Within HSEsol, ordered In0.75Al0.25P in P-43m, no. 215 is found to have a calculated Eg of 2.08 eV. As measured, In0.75Al0.25P (alloy, P63mc) has a band gap of 2.05 eV (nanostructure, 300 K, cathodoluminescence).

SrRu2O8 in R-3, no. 148 was studied in r2SCAN, from the optical spectrum, where its ωp,intra equals 0.63 eV.

Within r2SCAN, harmonic, Sr2Ca2Sb2O in I4/mmm is found to have a r2SCAN wavenumber of the lowest Γ-point optical phonon (negative when imaginary) of 74 cm⁻¹, a r2SCAN frequency of the highest-lying Γ phonon before the LO-TO correction of 298 cm⁻¹, a lowest r2SCAN phonon frequency at zone-boundary points q = G/2 (negative if imaginary) of 38 cm⁻¹, a wavenumber of the largest imaginary mode at the r²SCAN level (written as negative, 0 if absent) of 0 cm⁻¹, a highest r2SCAN phonon frequency of 382 cm⁻¹ and a ⟨ωph⟩ (r2SCAN) of 154 cm⁻¹.

Ti5Sn2 in C2/m, no. 12 was studied in PBEsol, where its formation energy from the elements equals -0.33 eV per atom.

crednerite CuMnO2 was studied in r2SCAN+U, where its r²SCAN+U fraction of the positive part of CTE(300 K) compensated by modes with γi < 0 equals 0.00 %, its mean linear CTE at 300 K (r2SCAN+U, full QHA) equals 7.6 ×10⁻⁶ K⁻¹ and its tensile modulus × squared mean CLTE (300 K, r2SCAN+U) equals 6.39 J/(m³ K²).

Within r2SCAN with the coupling to phonons, LaMg4Pd in Pmma, no. 51 is found to have a γ (r2SCAN, with SOC correction if any) of 15.80 mJ/(mol K²).

Na2ZnPtO4 in P2/c, no. 13 (temperature: 600, bands: hse06, carriers: holes, doping: 19) was studied in strained cells' levels (r2SCAN, without spin-orbit coupling), where its hole deformation potential equals 0.6 eV.

Within Boltzmann equation in the hybrid HSE06, Na4GaAl2Si3O12Cl in Cc (temperature: 300) is found to have a mean frequency-normalised phonon linewidth at 300 K from HSE06 Boltzmann transport of 2.29 % and an off-diagonal fraction κOD/κL at 300 K from phonon Boltzmann transport at the HSE06 level of 11.00 %.

Within HSE06, DyCuOSe in P4/nmm, no. 129 (remark: 4f levels left out) is found to have a calculated Eg of 2.48 eV.

Within r2SCAN, rock salt GaTe in Fm-3m, no. 225 is found to have a bulk elastic modulus of 54 GPa. In the lab, GaTe (C2/m) shows a bulk modulus of 36.1 GPa (high-pressure diffraction).

hexagonal ErInO3 was studied in r2SCANh, where its mean atomic volume equals 13.6 Å^3/atom.

BaCu2GeSe4 in P3121, no. 152 was studied in phonons at Γ and the response to a field (r2SCAN), where its total (electronic + ionic) dielectric constant passed to AMSET equals 12.2 and its effective phonon energy for polar optical scattering equals 19 meV.

Sc2Zr3Ge4 in Pnma was studied in r2SCAN, where its bulk elastic modulus equals 108 GPa.

Within PBEsol, Ag2Au3Zn3 in Immm is found to have a mean atomic volume of 15.7 Å^3/atom.

Within r2SCAN, from the Fermi surface, Mg3Ni4Al2 in P-3m1, no. 164 is found to have an average plasma frequency ωp of 4.54 eV.

Within HSE06, Cr6O11 in P-1, no. 2 is found to have a largest atom-resolved magnetic moment of 2.35 Bohr magnetons and a net magnetization of 1.00 T.

Within r2SCAN, CuMg2GaS4 in I-42m, no. 121 is found to have an a-axis lattice thermal conductivity at 300 K (r2SCAN, phonon BTE) of 6.79 W/m-K, a r2SCAN lattice thermal conductivity κL in the b direction at 300 K from the phonon Boltzmann equation of 6.79 W/m-K, a lattice thermal conductivity along the c axis at 300 K (BTE, r2SCAN) of 5.86 W/m-K, a phonon mean-free-path at a normalised accumulated thermal conductivity of 0.5 at 300 K (Peierls–Boltzmann equation, r²SCAN) of 105.3 nm, an isotope-pure κph at T = 300 K, averaged over directions (BTE, r2SCAN) of 6.55 W/m-K and a 4-phonon to total scattering rate ratio τ_4ph⁻¹/τ_tot⁻¹ for heat-carrying modes at 300 K (r2SCAN) of 13.5 %.

Ba2TeI2 in R-3m was studied in HSE06+D3, where its formation energy from the elements equals -2.01 eV per atom.

NiGaW2O8 in Pc, no. 7 was studied in r2SCAN+U, where its total magnetic moment per atom equals 0.00 Bohr magnetons per atom.

Within r2SCAN, Sc8As4S3 in C2/m is found to have a formation energy from the elements of -1.69 eV per atom.

Within Boltzmann equation in r2SCAN, ZnIn2SnP4 in I-4 (temperature: 300) is found to have a κl,avg at T = 300 K (r²SCAN) of 40.9 W/m-K, a lattice contribution to the thermal conductivity along the least conducting axis at 300 K, calculated by solving the BTE with the r²SCAN functional of 38.75 W/m-K, a lattice thermal conductivity anisotropy ratio κ_max/κ_min at 300 K (BTE, r2SCAN) of 1.08, an average frequency-normalised phonon linewidth at 300 K (Boltzmann transport, r2SCAN) of 0.33 % and an off-diagonal fraction κOD/κL at 300 K (BTE, r2SCAN) of 0.12 %.

Within HSE06, Sr3Ga2As4 in C2/c, no. 15 is found to have a calculated minimum direct band gap of 1.46 eV.

Within Boltzmann transport with scattering in proportion to the density of states (r2SCAN's bands fitted to HSE06's, with spin-orbit coupling), BiCdO3 in R3 (temperature: 900, bands: hse06, doping: 19) is found to have a Seebeck coefficient at 900 K and an electron concentration of 10¹⁹ cm⁻³ (scattering rate proportional to the DOS) of -453 μV K⁻¹ and a thermoelectric power for 10¹⁹ holes/cm³ at 900 K in the DOS scattering model of 721 μV K⁻¹.

Bi3TaO7 in P-1 was studied in r2SCAN+rVV10, where its elastic shear modulus equals 39 GPa and its modulus of elasticity in tension equals 101 GPa.